First-principles data

crystal  space group  system  lab value  functional  remark  Néel temperature by the fit to orders in HSE06 [K]
CrSi2O5  C2/m  transition: Néel  -  HSE06 fit to orders, Monte Carlo  -  121
Al2 Mo4 O9  P3̄c1  transition: Néel  -  HSE06 fit to orders, Monte Carlo  -  1248
CuSiO3  Pnma  transition: Néel  CuSiO3 (Pmma): Néel temperature 7.9 K (by specific heat and susceptibility, on a powder)  HSE06 fit to orders, Monte Carlo  -  24
Li15 Mn4 O13 P7  P4̄2m  transition: Néel  -  HSE06 fit to orders, Monte Carlo  -  380
rhombohedral BiFeO3  R3c  transition: Néel  Néel temperature 650 K (approximate, neutron diffraction)  HSE06 fit to orders, Monte Carlo  -  499
Fe1 O4 Os1  P2₁2₁2  couplings: orders-hse06, transition: Néel, kelvin: 300  -  HSE06 fit to orders, Monte Carlo  classical, and 1200 K with the quantum factor  768
Ca1 Cr1 Sb1  Pnma  -  -  HSE06 fit to orders, Monte Carlo  classical, and 290 K with the quantum factor  207
Cu1 O6 Sr2 Ta1  I4/m  transition: Néel  -  HSE06 fit to orders, Monte Carlo  -  151